First-principles data

orthorhombic HfZrO4 (No. 65); DFT-PBE (remark: doubtful: it includes the strain energy of another functional's geometry); structural energy difference relative to the Pmmn form: -19.89 meV/atom
LiTi8O13 (R-3), at 4 GPa; GFN1-xTB (tight binding); cell volume per atom: 9 Å3/atom
In3GaN4 (P3m1), +1.5% biaxial strain in the (0001) plane; PBEsol+D3(BJ); cell volume per atom: 14 Å3/atom
monoclinic ScAl3N4 (No. 6); DFT (LDA) (remark: doubtful); electron effective mass m*: 1.21 m_0
trigonal Fe2MnNi (No. 156); DFT-PBE; enthalpy of formation: 0.1 eV atom⁻¹
B2NAs (Pmm2); rVV10; calculated energy band gap: 0.0 eV
zinc-blende HgTe, under uniaxial strain of -0.8% in the [110] direction; DFT (LDA); cell volume per atom: 34 Å3/atom; vs experimental value: unstrained HgTe (F-43m): volume = 33.70 Å³/atom (diffraction)
SnGeSe2 (P4/mmm); DFT-PBEsol; enthalpy of formation: -0.3 eV atom⁻¹
tetragonal Pb2TiSnO6 (No. 99), +2% equibiaxial strain in (001); HSEsol; calculated energy band gap: 3.0 eV
tetragonal K3TaO8 (No. 121), -0.75% equibiaxial strain in (001); DFT-PBEsol (remark: doubtful: two programs disagree under PBEsol); orientationally averaged effective hole mass (harmonic average): 3.555 m_0
rhombohedral HfZr2Nb2N5 (No. 160), pressurized to 4 GPa; DFT (r2SCAN); unit-cell edge length a: 3.172 angstrom; c lattice constant: 38.78 angstrom; crystallographic density D_x: 9.094 g/cm^3; average distance from each atom to its closest neighbor: 2.228 angstrom; smallest first-neighbour distance of hafnium: 2.209 angstrom; distance from hafnium to the furthest atom in its first coordination sphere: 2.239 angstrom
rhombohedral ScIn3O6 (No. 148); DFT-PBE; calculated energy band gap: 1.9 eV